In experiments on SiO2 (P3121), the highest zone-centre phonon is 1157 cm⁻¹ (1.5 K, infrared reflectivity fit).
Task: estimate the DFT-PBEsol result for alpha-quartz SiO2 (remark: without LO-TO splitting).
Answer: ω_max(Γ) 1140 cm^-1

Task: estimate the DFT-PBEsol result for α-Zr (remark: without LO-TO splitting).
Answer: ω_max(Γ) 162 cm^-1

Q: What does DFT-PBEsol give for HfWCN in #156 (remark: without LO-TO splitting)?
A: The ω_max(Γ) is 723 cm^-1.

Task: estimate the PET-OMAD-S (machine-learned potential) result for CdMgSe2 in #156 (remark: without LO-TO splitting).
Answer: ω_max(Γ) 267 cm^-1

Q: What does DFT-PBEsol give for ilmenite MgSnO3 (remark: without LO-TO splitting)?
A: The ω_max(Γ) is 615 cm^-1.

As measured, Al4C3 (R-3m) has a highest zone-centre phonon of 864 cm⁻¹ (the highest of six Raman-active modes, at room temperature, by Raman spectroscopy, on a powder).
Q: What does DFT-PBEsol give for rhombohedral Al4C3 (remark: without LO-TO splitting)?
A: The ω_max(Γ) is 861 cm^-1.

Q: What does DFT-PBEsol give for NiAs-type MgSe in P63/mmc (remark: without LO-TO splitting)?
A: The ω_max(Γ) is 370 cm^-1.

Q: What does DFT (r2SCAN) give for rock-salt TaC in Fm-3m (at 12 GPa) (remark: without LO-TO splitting)?
A: The ω_max(Γ) is 576 cm^-1.

Q: What does PET-OMAD-S (machine-learned potential) give for B19 WIr in Pmma (remark: without LO-TO splitting)?
A: The ω_max(Γ) is 182 cm^-1.

Task: estimate the PET-OMAD-S (machine-learned potential) result for LuCu2Si2 in #139 (remark: without LO-TO splitting).
Answer: ω_max(Γ) 473 cm^-1

Q: What does PET-OMat-S (machine-learned potential) give for NbWCo6 in #187 (remark: without LO-TO splitting)?
A: The ω_max(Γ) is 290 cm^-1.

Q: What does DFT-PBE give for cubic perovskite CsCdF3 in #221 (remark: without LO-TO splitting)?
A: The ω_max(Γ) is 334 cm^-1.